Zn2TiSnO6 [R3]
functional: PBEsol
atomic volume: 11 A^3/atom

NaCl-type ScC
functional: r2SCAN
atomic volume: 13 A^3/atom

BaZn2As2 [Pnma]
functional: LDA
atomic volume: 22 A^3/atom
experiment: volume = 23.19 Å³/atom (diffraction)

ordered Hf0.5Zr0.5N [C2/m]
functional: PBE
atomic volume: 12 A^3/atom

KNaTaAsO6 [F-43m]
functional: PBE
atomic volume: 11 A^3/atom

ordered Mg0.5Zn0.5O [P-4m2]
functional: PBEsol
atomic volume: 12 A^3/atom

ScAlO3 [R-3c]
functional: SevenNet-l3i5 (machine-learned potential)
atomic volume: 10 A^3/atom
experiment: ScAlO3 (Pnma): volume = 9.30 Å³/atom (293 K, diffraction)

CsRb2TaO8 [I-42m]
functional: MACE-MPA-0 (machine-learned potential)
atomic volume: 18 A^3/atom

ordered MgSe0.5Te0.5 [Pmn21]
functional: PET-MAD-S 1.6 (machine-learned potential)
atomic volume: 30 A^3/atom

InAlO3 [R3]
functional: PBEsol
atomic volume: 11 A^3/atom

LaPdGa3 [I-4m2]
functional: LDA
atomic volume: 19 A^3/atom

BaTeO4 [I41/a]
functional: PBEsol
atomic volume: 17 A^3/atom
experiment: BaTeO4 (P21/c): volume = 16.71 Å³/atom (295 K, diffraction)

Ba2Sr2MoRuO8 [Amm2]
functional: LDA
atomic volume: 14 A^3/atom

ordered Cs0.5Rb0.5AsO2 [Pmc21]
functional: PBE+D3(BJ)
atomic volume: 21 A^3/atom

Ta3Hf3Sb2 [Pmm2]
functional: SevenNet-l3i5 (machine-learned potential)
atomic volume: 20 A^3/atom

WCrO6 [Pmm2]
functional: PET-MAD-S 1.6 (machine-learned potential)
remark: doubtful: it relaxed to a cell whose proportions differ from the given one's by over 8%
atomic volume: 14 A^3/atom

LuN [Fm-3m]
functional: PET-OMat-S+D3(BJ) (machine-learned potential)
atomic volume: 13 A^3/atom
experiment: volume = 13.53 Å³/atom (diffraction)

ZrNb2N3 [Amm2]
functional: PBEsol
atomic volume: 11 A^3/atom

AlCo3 [Pm-3m]
functional: PET-OMat-S (machine-learned potential)
atomic volume: 11 A^3/atom

Mg3Zn3S2Se3Te [Pm]
functional: r2SCAN
atomic volume: 24 A^3/atom

ordered GaP0.5Sb0.25As0.25 [I-4]
functional: LDA
atomic volume: 22 A^3/atom

Mg2CaCl6 [C2/m]
functional: PBE+D3(BJ)
atomic volume: 24 A^3/atom

ordered In0.25Al0.75P [I-42m]
functional: r2SCAN
atomic volume: 22 A^3/atom

Cd2Hg3ZnSe3Te3 [Cm]
functional: r2SCAN
atomic volume: 31 A^3/atom